Computed values

Cd substituting for Cu in PtNiCuAl3 (P3m1) (1 in 6) was studied in r²SCAN+SOC, where its substitution energy equals 1.8 eV.
a GaCu2Zr(110) slab (Fm-3m) (6.5 Å film) was studied in HISS, where its work function equals 4.4 eV.
Within GGA-PBEsol, a niobium-on-cobalt substitution (6-fold site) in Co7Hf4Ge6 (Im-3m) (1 in 14) is found to have a density of states within about 0.4 eV of the Fermi level of 0.522 states/eV per atom.
Within SevenNet-l3i5 (machine-learned potential), an AlBiO3(100) slab (Pnma) (10.8 Å film) is found to have a surface energy of 0.9 J/m2.
Zn4La2MgSi3 (P-4m2) was studied in MACE-MPA-0 (machine-learned potential), where its shear modulus (Hill average) equals 42.39 GPa, its Young's modulus (Hill average) equals 106.7 GPa, its elastic constant C11 equals 119.2 GPa, its elastic constant C12 equals 44.77 GPa, its elastic constant C13 equals 53.93 GPa and its elastic constant C33 equals 117.6 GPa.
In experiments on undoped CoI2O6 (P21), the band gap is 3.7 eV (powder, optical absorption edge). N substituting for O (site 1 of 6) in CoI2O6 (P21) (1 in 24) was studied in PBE0 (remark: doubtful), where its calculated widest gap near the Fermi level equals 3.118 eV.
Within HSE06, an Al2PtCa(11-20) slab (R3m) (6.5 Å film) is found to have a work function of 3.6 eV.
Within HSE06, AlSiO3 (P-31m) is found to have a density of 3.045 g/cm³, a mean distance to the nearest neighbour of 1.785 Å, a lattice constant a of 4.597 Å, a lattice constant c of 6.141 Å and a mean distance from Al to its 3 nearest neighbours of 1.837 Å.
Within EAM (force field), Co3PtPd (R3m) (remark: without LO-TO splitting) is found to have a top optical phonon of 278 cm-1.
an In2Sc6O(111) slab (Fm-3m) (20.5 Å film) was studied in r²SCAN+D3(BJ), where its surface energy equals 1.5 J/m2.
A bismuth-on-copper substitution in stannite-type HgCu2GeS4 (1 in 8) was studied in r²SCAN (remark: doubtful), where its substitution energy equals 3.3 eV.
Within HSE06, the (010) surface of Ca5LaN4 (C2/m) (5.4 Å film) is found to have a density of states within about 0.2 eV of the Fermi level of 0.250 states/eV per atom.
A neutral bromine vacancy (4-fold site) in potassium tribromide (R-3m) (32-atom cell) was studied in vdW-DF-cx, where its calculated widest gap near the Fermi level equals 1.179 eV and its calculated gap between filled and empty levels equals 0.678 eV.
An antimony-on-mercury substitution (site 3 of 3) in Hg3Cd4MgS8 (P3m1) (1 in 9) was studied in HSE06, where its calculated gap between filled and empty levels equals 0.000 eV.
A cobalt-on-copper substitution in CuLuAs2 (P4/nmm) (1 in 8) was studied in vdW-DF-cx, where its density of states within about 0.4 eV of the Fermi level equals 0.365 states/eV per atom, its spin polarisation near the Fermi level equals -27.29 %, its net spin moment of the cell equals 2.132 μB and its largest spin moment on one atom equals 1.386 μB.
Within r²SCAN, Si substituting for Ga in Ti2Ga (I4/mmm) (1 in 9) is found to have a substitution energy of -0.2 eV.
Within PET-OMat-S (machine-learned potential), Y substituting for Te in TeO3 (R-3c) (1 in 8) is found to have a substitution energy of -1.9 eV.
Within GGA-PBEsol, a (110)-oriented slab of Pt4Co5 (about 11 Å thick ({100} on the underlying cubic axes)) is found to have a lattice constant a of 3.733 Å, a lattice constant b of 11.05 Å, a mean distance to the nearest neighbour of 2.456 Å and a height between the outermost atoms of 9.043 Å.
a RhFe5(100) slab (C2/m) (12.9 Å film) was studied in r²SCAN+rVV10, where its density of states within about 0.2 eV of the Fermi level equals 0.533 states/eV per atom, its spin polarisation near the Fermi level equals -50.90 % and its largest spin moment on one atom equals 3.284 μB.
Within TASK, Ni substituting for Cr (site 1 of 2) in CaCrF5 (C2/m) (1 in 4) (remark: doubtful) is found to have a net spin moment of the cell of 0.237 μB and a largest spin moment on one atom of 2.908 μB.
ordered Cs0.2Rb0.8F (C2/m) was studied in HSE06, where its calculated smallest direct gap equals 7.529 eV.
an AgScTe2(100) slab (P-421m) (13.4 Å film) was studied in BEEF-vdW (remark: doubtful: it includes the strain energy of another functional's geometry), where its surface energy equals 0.4 J/m2.
Within r²SCAN, As substituting for Ge in Fe12CoGe3 (Pm-3m) (1 in 6) (remark: doubtful: the cells may differ in a second way, such as a distortion that only some of them made, so their differences needn't come from the stated change) is found to have a density of states within about 0.4 eV of the Fermi level of 0.666 states/eV per atom, a spin polarisation near the Fermi level of -47.94 %, a net spin moment of the cell of 66.06 μB and a largest spin moment on one atom of 2.918 μB.
Within GGA-PBEsol, a RuLa5Te4(001) slab (I4/m) (9.6 Å film) is found to have a surface energy of 0.5 J/m2.